First-principles data

* VIrGa [P-62m]: r²SCAN logarithmic derivative of the magnetic moment with respect to volume 6.40, B 205 GPa
* Fe<sub>3</sub>Au<sub>2</sub> [I4/mmm, tetragonal]: r²SCAN logarithmic derivative of the magnetic moment with respect to volume 0.42, B 159 GPa
* NaV6O11 [Cmc21]: r2SCAN+U logarithmic derivative of the magnetic moment with respect to volume 0.26, B 174 GPa
* VCoRuIr [Pmmm]: r²SCAN logarithmic derivative of the magnetic moment with respect to volume 4.31, B 270 GPa
* Y5ScIn3 [P-62m]: r²SCAN logarithmic derivative of the magnetic moment with respect to volume -0.08, B 57.5 GPa
* Hg2Os2O7 [Fd-3m]: r²SCAN logarithmic derivative of the magnetic moment with respect to volume 0.50, B 192 GPa
* Ti<sub>4</sub>MoCu [P4/mmm, tetragonal]: r²SCAN logarithmic derivative of the magnetic moment with respect to volume 8.14, B 130 GPa
* TaCo<sub>2</sub>B [P2<sub>1</sub>/c, monoclinic]: r²SCAN logarithmic derivative of the magnetic moment with respect to volume 3.21, B 264 GPa
* MnPd<sub>6</sub>Zn<sub>5</sub> [Cmmm, orthorhombic]: r²SCAN logarithmic derivative of the magnetic moment with respect to volume 0.21, B 156 GPa
* Ti4VGa3 [I4/mcm]: r²SCAN logarithmic derivative of the magnetic moment with respect to volume 1.55, B 126 GPa
* Mn<sub>3</sub>Cr<sub>2</sub>Te<sub>8</sub> [P-3m1, trigonal]: r2SCAN+rVV10 logarithmic derivative of the magnetic moment with respect to volume 0.46, B 39.2 GPa
* Dy<sub>2</sub>Co<sub>3</sub>Si<sub>5</sub> [C2/c, monoclinic]: r²SCAN (remark: 4f moments left out) logarithmic derivative of the magnetic moment with respect to volume 4.14, B 150 GPa
* ZrCoSn [P-62m, hexagonal]: r²SCAN logarithmic derivative of the magnetic moment with respect to volume 1.67, B 140 GPa
* Co<sub>3</sub>Pt<sub>7</sub> [C2/m, monoclinic]: r²SCAN logarithmic derivative of the magnetic moment with respect to volume 0.54, B 240 GPa
* LaCrOSe<sub>2</sub> [C2/m, monoclinic]: r²SCAN logarithmic derivative of the magnetic moment with respect to volume 0.43, B 95.7 GPa
* CrN [I41md]: r²SCAN logarithmic derivative of the magnetic moment with respect to volume 4.66, B 223 GPa [measured: CrN (Pnma): bulk modulus 243 GPa (zero-pressure modulus from compression)]